With MACE-MPA-0 (machine-learned potential), we obtain for RbO₃Br [R3m, #160] (remark: doubtful: it relaxed to a cell whose proportions differ from the given one's by over 8%) an atomic volume of 20.5 Å³/atom.
Calculations on WVHfC₂ [R3m, #160] with r2SCAN yield an atomic volume of 12.0 Å³/atom.
With PBEsol, we obtain for Cu₂Pt [Immm, #71] a N(E) within ~0.2 eV of E_F of 0.416 states/eV per atom, a Fermi velocity averaged over the Fermi surface of 6.391 10⁵ m/s, an arithmetic mean of the Voigt and Reuss shear moduli of 61.35 GPa, a VRH Young's modulus of 167.2 GPa, a ν_H of 0.363 and a polycrystalline longitudinal sound velocity of 4.511 km s⁻¹.
With PBEsol, we obtain for GaB₃As₄ [P-43m, #215] a formation energy from the elements of 0.07 eV per atom.
With r2SCAN, we obtain for CaF2-type Ga₂Pt an atomic volume of 17.4 Å³/atom. In the lab, Ga2Pt (Fm-3m) shows a volume of 17.21 Å³/atom (diffraction).
With LDA, we obtain for SnN₃ [R-3m, #166] an atomic volume of 10.6 Å³/atom.
Calculations on Pd₂CaSi₂ [I4/mmm, #139] with r2SCAN yield a N(E) within ~0.2 eV of E_F of 0.491 states/eV per atom.
Calculations on rock salt yttrium monoselenide [Fm-3m, #225] with LDA yield a formation energy from the elements of -1.91 eV per atom.
With HSEsol, we obtain for AlGaScN₃ [P3m1, #156] (on the lattice of ScInAlN3) a calculated smallest direct gap of 3.155 eV.
With PET-OMAD-S (machine-learned potential), we obtain for B2 ruthenium aluminide (-1% biaxial strain in the (001) plane) an atomic volume of 13.0 Å³/atom. When unstrained RuAl (Pm-3m) is measured, the volume is 13.39 Å³/atom (diffraction).
With PBE, we obtain for alpha-quartz silicon dioxide (-0.5% biaxial strain in the (0001) plane) a calculated electronic band gap of 5.73 eV. Experimentally, unstrained SiO2 (quartz, P3121) has a band gap of 9.0 eV (approximate).
With PBEsol, we obtain for AgLi [P4/mmm, #123] (1 + 1 superlattice) a N(E) within ~0.4 eV of E_F of 0.288 states/eV per atom, an unscreened plasma energy averaged over polarisation directions of 7.687 eV, an ω_p (basal plane) of 7.789 eV, an ω_p ∥ c of 7.478 eV, a product of resistivity and electron mean free path, averaged over directions of 9.490 10⁻¹⁶ Ω m² and a product of resistivity and electron mean free path in the ab plane of 9.256 10⁻¹⁶ Ω m².
Calculations on LaB6 [Pm-3m] (-2.4% biaxial strain in the (001) plane) with PBE yield an atomic volume of 9.8 Å³/atom. When unstrained LaB6 (Pm-3m) is measured, the volume is 10.26 Å³/atom (diffraction).
Calculations on Cu₂SrSi₂ [I4/mmm, #139] with PBEsol yield a N(E) within ~0.2 eV of E_F of 0.319 states/eV per atom, an arithmetic mean of the Voigt and Reuss shear moduli of 60.87 GPa, a VRH Young's modulus of 150.4 GPa, a C11 of 183.3 GPa, a C12 of 31.78 GPa and a C13 of 63.51 GPa.
Calculations on antifluorite Li2Se [Fm-3m] (at 6 GPa) with PBEsol yield a calculated electronic band gap of 2.67 eV.
Calculations on zinc blende aluminium phosphide (+2% uniaxial strain along [111]) with PBEsol on HSE06 bands+SOC yield a mean mobility of electrons over crystal directions at room temperature of 479.0 cm²/(V s), an electron mobility along the stress direction at room temperature of 550.5 cm²/(V s), an average electron mobility perpendicular to the stress at room temperature of 443.2 cm²/(V s), a hole mobility at room temperature averaged over x, y and z of 131.7 cm²/(V s), a hole mobility along the stress direction at room temperature of 48.53 cm²/(V s) and a mean hole mobility transverse to the applied stress at room temperature of 173.2 cm²/(V s). In the lab, unstrained AlP (zincblende, F-43m) shows an electron mobility of 80 cm²/(V s) (300 K, high purity).
Calculations on zinc-blende GaAs [F-43m] (+2.4% uniaxial strain along [110]) with Tersoff (force field) yield an atomic volume of 22.8 Å³/atom. Experimentally, unstrained GaAs (F-43m) has a volume of 22.59 Å³/atom (diffraction).
With PBEsol, we obtain for HfMoSi [P3m1] a N(E) within ~0.2 eV of E_F of 0.521 states/eV per atom, a Fermi velocity averaged over the Fermi surface of 4.200 10⁵ m/s, an arithmetic mean of the Voigt and Reuss shear moduli of 44.57 GPa, a VRH Young's modulus of 122.1 GPa, a C11 of 213.9 GPa and a C12 of 101.3 GPa.
Calculations on AlBNP [P3m1] with PET-MAD-S 1.6+D3(BJ) (machine-learned potential) yield a lowest ω_opt(Γ) (< 0 if imaginary) of 196.7 cm^-1.
With PBEsol, we obtain for TaTiN [P3m1, #156] (on the lattice of TiWN) a product of resistivity and electron mean free path in the ab plane of 23.90 10⁻¹⁶ Ω m² and a ρλ along the c-axis of 17.95 10⁻¹⁶ Ω m².
Calculations on collapsed tetragonal CaFe2As2 [I4/mmm] with PBEsol yield a bulk modulus of 104 GPa.
Calculations on Al₂RuLi [Fm-3m, #225] (on the lattice of LiRuGa2) with r2SCAN yield a N(E) within ~0.2 eV of E_F of 0.364 states/eV per atom and a Fermi velocity averaged over the Fermi surface of 7.685 10⁵ m/s.
With GW (G0W0@PBE), we obtain for GaInO₃ II (at 6 GPa) a calculated smallest direct gap of 3.474 eV. Measurements on GaInO3 (β-Ga2O3 type, C2/m) at ambient pressure find a band gap of 3.3 eV (approximate).
With PBEsol, we obtain for rutile-type ruthenium(IV) oxide (+0.75% uniaxial strain along [110]) a lattice constant a of 4.484 Å, a cell length c of 3.083 Å, a volumetric mass density of 7.130 g/cc, a nearest-neighbor distance averaged over all atoms of 1.938 Å, a smallest first-neighbour distance of ruthenium of 1.933 Å and a longest Ru bond length in the first coordination shell of 1.977 Å. As measured, unstrained RuO2 (C4 (rutile) type, P42/mnm) has a = 4.52, c = 3.12 Å. As measured, unstrained RuO2 (tetragonal, P42/mnm) has a density of 6.97 g/cm³ (relative density).
With PBEsol, we obtain for GaAl2N3 [I4/mmm] (+2% uniaxial strain along [100]) a calculated electronic band gap of 2.48 eV. When GaAl2N3 (alloy, P63mc) is measured, the band gap is 4.87 eV (film, optical transmittance and reflectance).
Calculations on rock salt hafnium mononitride [Fm-3m, #225] (+0.8% uniaxial strain along [110]) with PET-OMat-S (machine-learned potential) yield a strain energy E_s of 0.723 meV/atom and a uniaxial stress (+ tensile, − compressive) of 2.425 GPa.
With PBEsol, we obtain for molybdenum phosphide [P-6m2, #187] (remark: without LO-TO splitting) an ω_max(Γ) of 412 cm^-1. In experiments on it, the highest zone-centre phonon is 409 cm⁻¹ (single crystal, Raman at room temperature).
Calculations on GaBP2 [P-4m2] with LDA (remark: doubtful: the gap is so narrow that the bands may be inverted) yield an effective mass of electrons of 0.25 mₑ.
With RPBE, we obtain for ordered Hf₀.₅Zr₀.₂₅Ti₀.₂₅N [I-4m2, #119] a N(E) within ~0.2 eV of E_F of 0.369 states/eV per atom.
With PET-OMAD-S (machine-learned potential), we obtain for cubic Laves phase BiAu₂ a polycrystalline longitudinal sound velocity of 3.095 km s⁻¹, a speed of sound (shear waves, polycrystal) of 1.254 km s⁻¹ and a Debye temperature (elastic) of 153.7 K. Experimentally, BiAu2 (Fd-3m) has a Debye temperature of 153 K (cubic Laves phase, single crystal, calorimetric, low-temperature heat capacity).
Calculations on GaYN₂ [P-4m2, #115] with LAK (remark: without LO-TO splitting) yield an ω_max(Γ) of 608 cm^-1.
With r2SCAN, we obtain for Cu₃Pt [Pm-3m, #221] (+2.4% uniaxial strain along [001]) a N(E) within ~0.2 eV of E_F of 0.403 states/eV per atom, a Fermi velocity averaged over the Fermi surface of 5.625 10⁵ m/s, an unscreened plasma energy averaged over polarisation directions of 6.769 eV, an ω_p (basal plane) of 6.830 eV, an ω_p ∥ c of 6.645 eV and a product of resistivity and electron mean free path, averaged over directions of 8.861 10⁻¹⁶ Ω m².